PET-OMat-S (machine-learned potential) predicts that tetragonal Li2GaBS4 (space group I-4) (remark: without LO-TO splitting) has an ω_max(Γ) of 616 cm^-1.
WC gives pyrite-type SiO2 (space group Pa-3) (at 1.5 GPa) a calculated E_g (direct) of 4.565 eV. As measured, SiO2 (P42/mnm) at ambient pressure has an optical gap of 8.75 eV (single crystal, 290 K, optical absorption threshold).
r2SCAN meta-GGA predicts that trigonal Zn2In3 (space group P-3m1) has a mean density of states in a window of roughly ±0.2 eV centred on E_F of 0.386 states/eV per atom, an unscreened plasma energy averaged over polarisation directions of 8.570 eV, an intraband plasma energy for polarisation parallel to the basal plane of 8.030 eV, an intraband plasma frequency ω_p (E ∥ c) of 9.558 eV, a ρ × λ (directional average) of 9.337 10⁻¹⁶ Ω m² and a ρλ perpendicular to the c-axis of 10.27 10⁻¹⁶ Ω m².
PET-OMat-S (machine-learned potential) gives Ru2Ni (space group P-3m1) (+0.8% biaxial strain in the (0001) plane) a volume per atom of 13.2 Å3/atom.
DFT (PBEsol) predicts that hexagonal Mg3BN3 (space group P6_3/m) has a volume per atom of 10.1 Å3/atom. When Mg3BN3 (P63/mmc) is measured, the volume is 12.46 Å³/atom (diffraction).
rigid-ion Morse (force field) predicts that LiFeZr2O6 (space group R3) has a volume per atom of 11.5 Å3/atom.
r2SCAN+SOC predicts that orthorhombic V3Ge2Sn (space group Imm2) (remark: doubtful) has a mean density of states in a window of roughly ±0.2 eV centred on E_F of 0.651 states/eV per atom, a maximum site-projected spin moment of 2.322 Bohr magnetons and a maximum on-site orbital magnetic moment (absolute value) of 0.030 Bohr magnetons.
r2SCAN+D3(BJ) gives monoclinic Cd2Hg2SeS2Te (space group Pm) (remark: doubtful: it includes the strain energy of another functional's geometry) a mixing energy relative to Cd2Hg2Se3Te and Cd2Hg2S3Te in the Pm structure of -0.291 meV atom⁻¹.
HSE12s gives orthorhombic La2Cu2In (space group Immm) a calculated band-gap energy of 0.00 eV.
HSE06 hybrid DFT predicts that tetragonal YMn2Ga2C (space group P4/mmm) (-3% uniaxial strain along [100]) has a volume per atom of 15.2 Å3/atom.
DFT (PBEsol) predicts that orthorhombic Rb2NaLiZn2Se4 (space group C222) has a bulk modulus of 26 GPa.
DFT (PBEsol) gives rhombohedral Al8As5Sb3 (space group R3m) a transverse wave speed c_T in a polycrystalline solid of 2.954 km s⁻¹ and a Debye temperature derived from elastic moduli of 334.2 K.
r2SCAN+D3(BJ) predicts that Rb2NbSeCl5 (space group I4mm) has a min. optical phonon freq. at Γ (imag. as negative) of 23.73 cm^-1, an average electronic part of the relative permittivity of 3.514 and a static refractive index n(0) averaged over directions of 1.875.
DFT (PBEsol) gives orthorhombic Ag2Te (space group Cmcm) a calculated band-gap energy of 0.00 eV. As measured, Ag2Te (P21/c) has a band gap of 0.06 eV.
HSE06 hybrid DFT gives Pb4S2SeTe (space group P4mm) (+1.5% uniaxial strain along [100]) a calculated E_g (direct) of 0.881 eV, an E_strain of 1.142 meV atom⁻¹ and an applied uniaxial stress (σ > 0 for tension) of 0.825 GPa.
HSE06 hybrid DFT gives orthorhombic Mg6GaAl (space group Amm2) (remark: doubtful) a mean density of states in a window of roughly ±0.2 eV centred on E_F of 0.396 states/eV per atom.
optB88-vdW predicts that rhombohedral PbSnSe2 (space group R3m) has a volume per atom of 29.7 Å3/atom.
r2SCAN meta-GGA predicts that tetragonal Ca2Sn2GeP (space group P4mm) has a volume per atom of 26.7 Å3/atom.
DFT (PBEsol) gives tetragonal Li2TlGaTe4 (space group I-4) (-1% uniaxial strain along [001]) a calculated E_g (direct) of 1.074 eV.
GAM predicts that cubic CrIn4 (space group Im-3m) has a formation energy of 0.39 eV/atom.
MS-B86bl gives tetragonal BaMnRhP2 (space group I-4m2) a formation energy of -0.84 eV/atom.
DFT (PBEsol) gives tetragonal Ra2SeF2 (space group I4/mmm) a min. optical phonon freq. at Γ (imag. as negative) of 56.39 cm^-1, an average electronic part of the relative permittivity of 4.191, a static refractive index n(0) averaged over directions of 2.047 and a signed birefringence (n_ε − n_ω) of -0.159.
HSE06+D3(BJ) gives trigonal InGeS3 (space group P-31m) a calculated E_g (direct) of 2.311 eV.
HSEsol predicts that orthorhombic TiV2Mn (space group Immm) has a calculated band-gap energy of 0.00 eV.